Calculated properties

Ba2ZrPtO6 [Fm-3m] by r2SCAN meta-GGA -> computed band gap 1.93 eV
Li₂Hg₂PSb [R3m, No. 160], uniaxial [11̄00] strain of -1.5%, laterally clamped by rSCAN -> N(E) within ~0.2 eV of EF 0.064 states/eV per atom
Rb₂SCl₆ [Fm3̄m, No. 225], ε_[111] = +0.5%, uniaxial by B1WC -> computed band gap 3.04 eV
Mg₃NBi [Pm3̄m, No. 221] by AFQMC -> E_coh 3.102 eV/atom
TiReS2Te2 [P3m1] by rVV10 -> c33 51.54 GPa, c44 7.28 GPa, ν (Hill average) 0.365
Gd₃C [Immm, No. 71] by HSE06 hybrid DFT -> magnetic moment per atom 5.93 μB per atom
NbTiZnIn [P4mm, No. 99], at the lattice parameters of HfTiZnIn by DFT (PBEsol) (remark: doubtful) -> Drude plasma energy ħω_p along the c axis 1.954 eV
SnGe₅Pb₂ [Cmm2, No. 35] by DFT-LDA -> enthalpy of formation 0.16 eV/atom
indium vanadate-III by DD-RSH-CAM -> computed band gap 6.39 eV
tetragonal rutile tin dioxide, [001]–[110] shear strain: +3.6% by rev-vdW-DF2 (remark: without LO-TO splitting) -> highest Γ-point phonon frequency 737 cm^-1; vs measured: unstrained SnO2 (rutile, P42/mnm): highest zone-centre phonon 779.2 cm⁻¹ (powder, Raman)
Ti2IrSi2 [Immm] by DFT (PBEsol) (remark: without LO-TO splitting) -> highest Γ-point phonon frequency 525 cm^-1
Li₂SnS₃ [Imm2, No. 44] by r2SCAN meta-GGA -> V/N 22.0 Å^3/atom; vs measured: Li2SnS3 (C2/c): volume 18.06 Å³/atom (296 K, diffraction)
ScSbSe [P4/nmm, No. 129] by DFT (PBEsol) -> out-of-plane (c-axis) ρλ product 106.1 10⁻¹⁶ Ω m²
CdPt₂In [Pmm2, No. 25] by BEEF-vdW -> wavenumber of the lowest-lying optical phonon at the Brillouin zone centre (negative if imaginary) 19.16 cm^-1
NiIn₂ [Fm3̄m, No. 225], (001)-plane biaxial strain: -1% by WC -> N(E) within ~0.2 eV of EF 0.447 states/eV per atom, average Fermi velocity 9.540 10⁵ m/s, E_strain 1.859 meV per atom, average in-plane stress (tensile positive) -1.644 GPa
ZrTiSe₃S₃ [Pm, No. 6] by SCAN+rVV10 -> enthalpy of formation -1.20 eV/atom